{"formula": "Pd4Zn", "sg": "R-3m", "xc": "r²SCAN", "remark": "the magnetic order is undecided", "maximum magnetic moment on an individual atom [μ_B]": 0.29, "μ_0M_s [T]": 0.00, "absolute spin polarisation at the Fermi level [%]": 0.00, "ferromagnetic stabilization energy relative to the lowest competing magnetic order [meV per magnetic atom]": 0.0}
{"formula": "monoclinic OsLa₄Si", "sg": "#15", "xc": "r²SCAN", "remark": "the magnetic order is undecided", "maximum magnetic moment on an individual atom [μ_B]": 0.08, "μ_0M_s [T]": 0.03, "absolute spin polarisation at the Fermi level [%]": 9}
{"formula": "wolframite-type manganese(II) molybdate", "sg": "#13", "xc": "r2SCANh", "maximum magnetic moment on an individual atom [μ_B]": 4.09, "μ_0M_s [T]": 0.00, "ferromagnetic stabilization energy relative to the lowest competing magnetic order [meV per magnetic atom]": -20}
{"formula": "tetragonal Ir₂V", "sg": "#141", "xc": "r²SCAN", "maximum magnetic moment on an individual atom [μ_B]": 0.55, "μ_0M_s [T]": 0.12, "absolute spin polarisation at the Fermi level [%]": 44, "ferromagnetic stabilization energy relative to the lowest competing magnetic order [meV per magnetic atom]": 10}
{"formula": "Zn3MnS4", "sg": "P3m1", "xc": "r2SCAN+U", "maximum magnetic moment on an individual atom [μ_B]": 4.24, "μ_0M_s [T]": 0.00, "ferromagnetic stabilization energy relative to the lowest competing magnetic order [meV per magnetic atom]": -83}
{"formula": "monoclinic FeBi₂O₆", "sg": "#11", "xc": "r²SCAN", "maximum magnetic moment on an individual atom [μ_B]": 1.25, "μ_0M_s [T]": 0.00, "ferromagnetic stabilization energy relative to the lowest competing magnetic order [meV per magnetic atom]": -8}
{"formula": "Ni2In-type GaPtMn", "xc": "r²SCAN", "maximum magnetic moment on an individual atom [μ_B]": 4.04, "μ_0M_s [T]": 1.05, "absolute spin polarisation at the Fermi level [%]": 2, "ferromagnetic stabilization energy relative to the lowest competing magnetic order [meV per magnetic atom]": 8, "experimental value": "saturation moment per atom = 1.05 μB (Ni2In type, powder, magnetometry)"}
{"formula": "monoclinic WMnYRbO₆", "sg": "#4", "xc": "r2SCAN+U", "maximum magnetic moment on an individual atom [μ_B]": 4.03, "μ_0M_s [T]": 0.00, "ferromagnetic stabilization energy relative to the lowest competing magnetic order [meV per magnetic atom]": -4}
{"formula": "orthorhombic GaPr₃Si₃", "sg": "#44", "xc": "r²SCAN", "remark": "4f moments left out; the magnetic order is undecided", "maximum magnetic moment on an individual atom [μ_B]": 0.12, "μ_0M_s [T]": 0.05, "absolute spin polarisation at the Fermi level [%]": 13}
{"formula": "monoclinic Al₂Fe₈Ge", "sg": "#12", "xc": "r²SCAN", "maximum magnetic moment on an individual atom [μ_B]": 2.72, "μ_0M_s [T]": 1.73, "absolute spin polarisation at the Fermi level [%]": 33, "ferromagnetic stabilization energy relative to the lowest competing magnetic order [meV per magnetic atom]": 51}
{"formula": "rhombohedral Mn₃NaI₈", "sg": "#166", "xc": "r2SCAN+rVV10", "maximum magnetic moment on an individual atom [μ_B]": 4.44, "μ_0M_s [T]": 0.40, "absolute spin polarisation at the Fermi level [%]": 100, "ferromagnetic stabilization energy relative to the lowest competing magnetic order [meV per magnetic atom]": 5}
{"formula": "Sr2FeAlO6", "sg": "P4/mmm", "xc": "r²SCAN", "maximum magnetic moment on an individual atom [μ_B]": 2.69, "μ_0M_s [T]": 0.40, "absolute spin polarisation at the Fermi level [%]": 50, "ferromagnetic stabilization energy relative to the lowest competing magnetic order [meV per magnetic atom]": 9}
{"formula": "Ti2NiB2", "sg": "Cmmm", "xc": "r2SCAN+rVV10", "remark": "the magnetic order is undecided", "maximum magnetic moment on an individual atom [μ_B]": 0.23, "μ_0M_s [T]": 0.00, "absolute spin polarisation at the Fermi level [%]": 0.00, "ferromagnetic stabilization energy relative to the lowest competing magnetic order [meV per magnetic atom]": -3}
{"formula": "Zr3C2H", "sg": "P-3m1", "xc": "r²SCAN", "remark": "the magnetic order is undecided", "maximum magnetic moment on an individual atom [μ_B]": 0.09, "μ_0M_s [T]": 0.09, "absolute spin polarisation at the Fermi level [%]": 50}
{"formula": "Ruddlesden–Popper GTOS", "xc": "r²SCAN", "maximum magnetic moment on an individual atom [μ_B]": 6.91, "μ_0M_s [T]": 0.00, "ferromagnetic stabilization energy relative to the lowest competing magnetic order [meV per magnetic atom]": -2}
{"formula": "monoclinic MnNaCl₄", "sg": "#15", "xc": "r2SCAN+rVV10", "maximum magnetic moment on an individual atom [μ_B]": 3.61, "μ_0M_s [T]": 0.00, "ferromagnetic stabilization energy relative to the lowest competing magnetic order [meV per magnetic atom]": -15}
{"formula": "tetragonal CoFe₂B₂", "sg": "#127", "xc": "r²SCAN", "maximum magnetic moment on an individual atom [μ_B]": 2.36, "μ_0M_s [T]": 1.68, "absolute spin polarisation at the Fermi level [%]": 45, "ferromagnetic stabilization energy relative to the lowest competing magnetic order [meV per magnetic atom]": 116}
{"formula": "hexagonal Mn₃TaHf₂", "sg": "#194", "xc": "PBEsol", "maximum magnetic moment on an individual atom [μ_B]": 1.01, "μ_0M_s [T]": 0.00, "absolute spin polarisation at the Fermi level [%]": 0.00, "ferromagnetic stabilization energy relative to the lowest competing magnetic order [meV per magnetic atom]": -8}
{"formula": "LiFeP", "sg": "P4/nmm", "xc": "r²SCAN", "maximum magnetic moment on an individual atom [μ_B]": 2.39, "μ_0M_s [T]": 0.00, "absolute spin polarisation at the Fermi level [%]": 0.00, "ferromagnetic stabilization energy relative to the lowest competing magnetic order [meV per magnetic atom]": -165}
{"formula": "cubic Cr₄SiS₈", "sg": "#216", "xc": "r²SCAN", "maximum magnetic moment on an individual atom [μ_B]": 2.72, "μ_0M_s [T]": 0.00, "ferromagnetic stabilization energy relative to the lowest competing magnetic order [meV per magnetic atom]": -14}
{"formula": "tetragonal Ga₄Co₅Mn", "sg": "#123", "xc": "r²SCAN", "maximum magnetic moment on an individual atom [μ_B]": 3.30, "μ_0M_s [T]": 0.48, "absolute spin polarisation at the Fermi level [%]": 11, "ferromagnetic stabilization energy relative to the lowest competing magnetic order [meV per magnetic atom]": 6}
{"formula": "orthorhombic Mn₅SiC", "sg": "#63", "xc": "r²SCAN", "maximum magnetic moment on an individual atom [μ_B]": 3.68, "μ_0M_s [T]": 0.80, "absolute spin polarisation at the Fermi level [%]": 24, "ferromagnetic stabilization energy relative to the lowest competing magnetic order [meV per magnetic atom]": -121, "experimental value": "Mn5SiC (Cmc21): ordered moment = 2.42 μB (for Mn, the largest of six sites, at 4 K, by neutron diffraction, on a powder), net moment = 0.3 μB/atom (at 3 K, by magnetisation measurements, on a powder)"}
{"formula": "tetragonal Al₄RhCeSi₂", "sg": "#123", "xc": "r²SCAN", "remark": "the magnetic order is undecided", "maximum magnetic moment on an individual atom [μ_B]": 0.91, "μ_0M_s [T]": 0.08, "absolute spin polarisation at the Fermi level [%]": 3, "ferromagnetic stabilization energy relative to the lowest competing magnetic order [meV per magnetic atom]": 0.0, "experimental value": "ordered moment = 1.14 μB (tetragonal KCu4S3 type, for Ce, 3.2 K, neutron powder diffraction)"}
{"formula": "rhombohedral Cu₁₇Pu₂", "sg": "#166", "xc": "r²SCAN", "remark": "the magnetic order is undecided", "maximum magnetic moment on an individual atom [μ_B]": 4.97, "μ_0M_s [T]": 0.51, "absolute spin polarisation at the Fermi level [%]": 52}